Ga3AlAs4 (Amm2) was studied in PBE, where its lattice parameter along the a axis equals 4.067 angstrom, its b lattice parameter equals 8.125 angstrom and its cell parameter along the c axis equals 11.48 angstrom.
Calcium substituting for lutetium (next to 6 Sb) in ordered LuSb0.75P0.25 (Pm-3m, cubic) (sublattice concentration 1/16) was studied in PBEsol, where its lattice parameter along the a axis equals 5.896 angstrom, its mean dopant–neighbour distance over the 6 closest atoms equals 2.985 angstrom and its volumetric strain based on volume per atom equals 0.955 %.
ordered InP0.5Sb0.5 (P-4m2, tetragonal) was studied in PBEsol, where its lattice parameter along the a axis equals 4.379 angstrom and its cell parameter along the c axis equals 6.215 angstrom.
Sr4As2O (I4/mmm, tetragonal) was studied in PBE, where its lattice parameter along the a axis equals 4.872 angstrom, its cell parameter along the c axis equals 16.44 angstrom, its D_calc equals 4.393 g/cc, its avg. NN distance rNN equals 2.754 angstrom and its minimum interatomic distance equals 2.436 angstrom. Measurements on it find a = 4.831 Å.
Phosphorus substituting for arsenic in zinc-blende aluminium arsenide (sublattice concentration 1/16) was studied in r2SCAN, where its lattice parameter along the a axis equals 5.664 angstrom, its mean dopant–neighbour distance over the 4 closest atoms equals 2.391 angstrom and its volumetric strain based on volume per atom equals -0.696 %.
Within PBE, nitrogen substituting for oxygen (site 2 of 5) in ordered Mg0.4Zn0.6O (R3m, rhombohedral) (sublattice concentration 1/15) is found to have a lattice parameter along the a axis of 3.269 angstrom, a cell parameter along the c axis of 39.93 angstrom, a mean dopant–neighbour distance over the 4 closest atoms of 1.984 angstrom and a volumetric strain based on volume per atom of 0.132 %.
Within PBE, Co3Fe2 (I4/mmm, tetragonal) is found to have a lattice parameter along the a axis of 2.834 angstrom, a cell parameter along the c axis of 14.15 angstrom, a D_calc of 8.428 g/cc, an avg. NN distance rNN of 2.432 angstrom and a minimum interatomic distance of 2.424 angstrom.
Within PBE, niobium substituting for hafnium in ordered Hf0.5Ti0.5Si (P21/m, monoclinic) (sublattice concentration 1/8) is found to have a lattice parameter along the a axis of 5.134 angstrom, a b lattice parameter of 3.705 angstrom, a cell parameter along the c axis of 6.730 angstrom, a mean dopant–neighbour distance over the 7 closest atoms of 2.685 angstrom and a volumetric strain based on volume per atom of -0.754 %.
Within PBE, phosphorus substituting for boron (site 2 of 3) in ω-tungsten diboride (sublattice concentration 1/32) is found to have a lattice parameter along the a axis of 3.035 angstrom, a cell parameter along the c axis of 14.17 angstrom, a mean dopant–neighbour distance over the 3 closest atoms of 1.864 angstrom and a volumetric strain based on volume per atom of 1.846 %.
B2 ruthenium monoaluminide was studied in PBE, where its lattice parameter along the a axis equals 3.004 angstrom, its D_calc equals 7.846 g/cc, its avg. NN distance rNN equals 2.601 angstrom and its minimum interatomic distance equals 2.601 angstrom. Experiment gives it a = 2.992 Å (quoted from Fleischer et al.) and a density of 7.95 g/cm³ (B2).
NbTaC (P3m1, trigonal) was studied in PBEsol, where its lattice parameter along the a axis equals 3.102 angstrom, its cell parameter along the c axis equals 4.934 angstrom, its D_calc equals 11.55 g/cc, its avg. NN distance rNN equals 2.179 angstrom and its minimum interatomic distance equals 2.177 angstrom.
Within r2SCAN, Cd substituting for Li in RbLiSe (P4/nmm) (1 in 8) is found to have a lattice parameter along the a axis of 4.653 angstrom, a cell parameter along the c axis of 7.643 angstrom, a mean dopant–neighbour distance over the 4 closest atoms of 2.851 angstrom and a volumetric strain based on volume per atom of 4.011 %.
Within PBE, titanium (Ti) (Fm-3m, cubic) is found to have a lattice parameter along the a axis of 4.112 angstrom, a D_calc of 4.572 g/cc, an avg. NN distance rNN of 2.908 angstrom and a minimum interatomic distance of 2.908 angstrom. As measured, Ti (fcc, Fm-3m) has a = 4.02 Å (film, nanostructure, nanocrystalline, initial growth stage, ion-beam sputtered). As measured, Ti (phase not stated) has a density of 4.51 g/cm³ (one of several solid forms).
Sn3HfS8 (Cm, monoclinic) was studied in r²SCAN+D3(BJ), where its lattice parameter along the a axis equals 24.61 angstrom, its b lattice parameter equals 3.648 angstrom and its cell parameter along the c axis equals 6.359 angstrom.
Within PBE, aluminum substituting for magnesium in ZrMgN2 (R-3m, rhombohedral) (sublattice concentration 1/7) is found to have a lattice parameter along the a axis of 3.200 angstrom, a cell parameter along the c axis of 15.33 angstrom, a mean dopant–neighbour distance over the 6 closest atoms of 2.180 angstrom and a volumetric strain based on volume per atom of -1.907 %.
Within PBE+D3(BJ), molybdenum substituting for tungsten in WSeTe (P63mc, hexagonal) (biaxial ε∥ = -1.5% on (0001), doping level 1/8) is found to have a lattice parameter along the a axis of 3.336 angstrom, a cell parameter along the c axis of 13.31 angstrom, a mean dopant–neighbour distance over the 6 closest atoms of 2.619 angstrom and a volumetric strain based on volume per atom of -0.053 %.